Calculations on triclinic Ca4N4Si (P-1) with r2SCAN + SOC yield a r2SCAN band gap with spin-orbit coupling of 2.05 eV.
With r2SCAN + SOC, we obtain for takedaite (tricalcium diborate) a r2SCAN band gap with spin-orbit coupling of 5.67 eV.
Calculations on C2H6CuISe (P21/c) with r2SCAN + SOC yield a r2SCAN band gap with spin-orbit coupling of 2.74 eV.
Calculations on tetragonal ordered Mg0.5Hg0.5S (I-42d) with r2SCAN + SOC yield a r2SCAN band gap with spin-orbit coupling of 1.68 eV.
With r2SCAN + SOC, we obtain for orthorhombic F6HfPb (Cmme) a r2SCAN band gap with spin-orbit coupling of 5.12 eV.
Calculations on KCu7S4 (P1) with r2SCAN + SOC yield a r2SCAN band gap with spin-orbit coupling of 0.69 eV.
Calculations on orthorhombic Ge2N2O (Cmc2_1) with r2SCAN + SOC yield a r2SCAN band gap with spin-orbit coupling of 3.39 eV.
With r2SCAN + SOC, we obtain for monoclinic C4H4N4O (P2_1/c) a r2SCAN band gap with spin-orbit coupling of 3.26 eV.
With r2SCAN + SOC, we obtain for tetragonal Cl5NbORb2 (I4mm) a r2SCAN band gap with spin-orbit coupling of 2.24 eV.
Calculations on triclinic C12H10Cl2N2 (P-1) with r2SCAN + SOC yield a r2SCAN band gap with spin-orbit coupling of 2.68 eV.
Calculations on monoclinic Ge2K2Na4O7 (P2_1) with r2SCAN + SOC yield a r2SCAN band gap with spin-orbit coupling of 3.80 eV.
Calculations on orthorhombic AlLiP2Rb2 (Ibam) with r2SCAN + SOC yield a r2SCAN band gap with spin-orbit coupling of 2.31 eV.
With r2SCAN + SOC, we obtain for monoclinic ordered Mg0.25Zn0.75S (Pm) a r2SCAN band gap with spin-orbit coupling of 2.93 eV. In experiments on Mg0.25Zn0.75S (alloy, P63mc), the band gap is 3.95 eV (film, 300 K, optical transmission).
Calculations on double perovskite AlCa2NbO6 with r2SCAN + SOC yield a r2SCAN band gap with spin-orbit coupling of 4.01 eV.
Calculations on monoclinic BaO8Si2Te (C2/m) with r2SCAN + SOC yield a r2SCAN band gap with spin-orbit coupling of 3.39 eV.
With r2SCAN + SOC, we obtain for monoclinic Cu2Hf3Se8Tl2 (C2/m) a r2SCAN band gap with spin-orbit coupling of 0.76 eV.
Calculations on monoclinic Br6H2Si (C2/c) with r2SCAN + SOC yield a r2SCAN band gap with spin-orbit coupling of 4.50 eV.
With r2SCAN + SOC, we obtain for triclinic Zn3(PO4)2·4H2O (P-1) a r2SCAN band gap with spin-orbit coupling of 4.70 eV.
Calculations on orthorhombic Cs2NaSb2Tl (Ibam) with r2SCAN + SOC yield a r2SCAN band gap with spin-orbit coupling of 0.28 eV.
Calculations on orthorhombic BaF22Sb2Xe5 (Fmmm) with r2SCAN + SOC yield a r2SCAN band gap with spin-orbit coupling of 3.32 eV.
With r2SCAN + SOC, we obtain for RbKGeBr4 (I4mm) a r2SCAN band gap with spin-orbit coupling of 1.13 eV.
With r2SCAN + SOC, we obtain for BaAgZr2F11 (I41/a) a r2SCAN band gap with spin-orbit coupling of 4.01 eV.
Calculations on orthorhombic Ba2BiInSe5 (Cmc2_1) with r2SCAN + SOC yield a r2SCAN band gap with spin-orbit coupling of 1.33 eV. As measured, it has an optical gap of 1.4 eV (powder, 298 K, diffuse reflectance).
With r2SCAN + SOC, we obtain for orthorhombic Mg2O3Zn (Cmc2_1) a r2SCAN band gap with spin-orbit coupling of 3.18 eV.
With r2SCAN + SOC, we obtain for monoclinic ordered AgTe0.5S0.5 (P2_1) a r2SCAN band gap with spin-orbit coupling of 0.60 eV.
With r2SCAN + SOC, we obtain for orthorhombic NaOH·H2O (Pbca) a r2SCAN band gap with spin-orbit coupling of 5.07 eV.
Calculations on rhombohedral Bi2Ge2Te5 (R3m) with r2SCAN + SOC yield a r2SCAN band gap with spin-orbit coupling of 0.00 eV.
Calculations on monoclinic PaS4Sb (C2/m) with r2SCAN + SOC yield a r2SCAN band gap with spin-orbit coupling of 1.05 eV.
Calculations on cubic AlCoRuTi (F-43m) with r2SCAN + SOC yield a r2SCAN band gap with spin-orbit coupling of 0.14 eV.
Calculations on orthorhombic BiFrNa2 (Pmmn) with r2SCAN + SOC yield a r2SCAN band gap with spin-orbit coupling of 0.00 eV.
Calculations on cubic ordered GaSb0.75As0.25 (P-43m) with r2SCAN + SOC yield a r2SCAN band gap with spin-orbit coupling of 0.00 eV. In the lab, GaSb0.75As0.25 (alloy, F-43m) shows a band gap of 0.68 eV (polycrystal, 300 K, optical).
Calculations on CsNbO(P2O7) (P21/c) with r2SCAN + SOC yield a r2SCAN band gap with spin-orbit coupling of 3.98 eV.